{"compound": "Na1 O4 Sm1 Ti1", "space_group": "#129", "method": "hybrid DFT (HSE06)", "remark": "4f levels left out", "calculated band gap Eg [eV]": 4.26}
{"compound": "sodium bifluoride (NaHF2)", "space_group": "#140", "method": "hybrid DFT (HSE06)", "calculated band gap Eg [eV]": 9.46}
{"compound": "Li2 Sn1 Te2", "space_group": "#164", "method": "r2SCAN+rVV10", "calculated band gap Eg [eV]": 1.41}
{"compound": "Bi3 La1 S6", "space_group": "#31", "method": "hybrid DFT (HSE06)", "calculated band gap Eg [eV]": 1.95}
{"compound": "Ge1 Li2 Mg1 S4", "space_group": "#111", "method": "hybrid DFT (HSE06)", "calculated band gap Eg [eV]": 4.30}
{"compound": "Ba1 Bi2 Mn2", "space_group": "#164", "method": "hybrid DFT (HSE06)", "calculated band gap Eg [eV]": 0.81}
{"compound": "Hf1 S3 Se3 Ti2", "space_group": "#146", "method": "r2SCAN+D4", "calculated band gap Eg [eV]": 0.18}
{"compound": "Bi1 Br1 I2", "space_group": "#62", "method": "hybrid DFT (HSE06)", "calculated band gap Eg [eV]": 2.41}
{"compound": "tetragonal TlInTe2", "space_group": "I4/mcm", "method": "DFT (r2SCAN)", "calculated band gap Eg [eV]": 0.92, "lab value": "band gap = 0.86 eV (indirect)"}
{"compound": "CdI2-type magnesium iodide", "method": "r2SCAN+rVV10", "calculated band gap Eg [eV]": 4.08}
{"compound": "I2 Pb3 Te2", "space_group": "#12", "method": "hybrid DFT (HSE06)", "calculated band gap Eg [eV]": 1.65}
{"compound": "edgarbaileyite (Hg6Si2O7)", "method": "DFT (r2SCAN)", "calculated band gap Eg [eV]": 1.83}
{"compound": "N1 O4 P1 W1", "space_group": "#26", "method": "TASK", "calculated band gap Eg [eV]": 2.04}
{"compound": "Ge2 Mg3 Pt3 Sb1", "space_group": "#44", "method": "DFT (r2SCAN)", "calculated band gap Eg [eV]": 0.00}
{"compound": "Li4MoO5", "space_group": "P-1", "method": "DD-r2SCANH with spin-orbit coupling", "calculated band gap Eg [eV]": 5.42}
{"compound": "hilgardite-1A (Ca2B5O9Cl·H2O)", "space_group": "#1", "method": "hybrid DFT (HSE06)", "calculated band gap Eg [eV]": 6.92}
{"compound": "Mg2TaN3", "space_group": "C2/m", "method": "hybrid DFT (HSE06)", "calculated band gap Eg [eV]": 2.15}
{"compound": "LiAsF6·3H2O", "space_group": "#186", "method": "hybrid DFT (HSE06)", "calculated band gap Eg [eV]": 6.26}
{"compound": "Cs3BiO4", "space_group": "Pnma", "method": "r2SCAN+rVV10", "calculated band gap Eg [eV]": 2.50}
{"compound": "Mg1 Mo1 N4 Rb4", "space_group": "#23", "method": "hybrid DFT (HSE06)", "calculated band gap Eg [eV]": 2.84}
{"compound": "O6 Sb2 U1", "space_group": "#12", "method": "r2SCAN+rVV10", "calculated band gap Eg [eV]": 1.42}
{"compound": "alpha-sodium antimony disulfide", "method": "hybrid DFT (HSE06)", "calculated band gap Eg [eV]": 1.38, "lab value": "band gap = 1.73 eV (monoclinic, powder, 300 K, UV-Vis diffuse reflectance)"}
{"compound": "H2O", "space_group": "Cmc21", "method": "hybrid DFT (HSE06)", "calculated band gap Eg [eV]": 7.30, "lab value": "H2O (ice, P63/mmc): optical gap = 7.4 eV (ultraviolet absorption edge)"}
{"compound": "Ba1 Pt1 S2", "space_group": "#127", "method": "hybrid DFT (HSE06)", "calculated band gap Eg [eV]": 1.77}
{"compound": "Ga2 In1 S3", "space_group": "#8", "method": "DFT (r2SCAN)", "calculated band gap Eg [eV]": 1.86}
{"compound": "cubic CsHgCl3", "space_group": "Pm-3m", "method": "hybrid DFT (HSE06)", "calculated band gap Eg [eV]": 0.50}
{"compound": "K2 Se4 Si1 Zn1", "space_group": "#82", "method": "hybrid DFT (HSE06)", "calculated band gap Eg [eV]": 3.30}
{"compound": "As1 Ca1 P1 Zn2", "space_group": "#156", "method": "G0W0 with spin-orbit coupling", "calculated band gap Eg [eV]": 1.55}
{"compound": "Li1 S2 Ta1", "space_group": "#11", "method": "DFT (r2SCAN)", "calculated band gap Eg [eV]": 0.00}
{"compound": "Cl4 S2 Sc1 Y3", "space_group": "#156", "method": "r2SCAN+rVV10", "calculated band gap Eg [eV]": 0.00}
{"compound": "Al1 B1 Ca1 S4", "space_group": "#82", "method": "DFT (r2SCAN)", "calculated band gap Eg [eV]": 3.42}
{"compound": "NaAgRe2O8", "space_group": "I-4", "method": "hybrid DFT (HSE06)", "calculated band gap Eg [eV]": 3.85}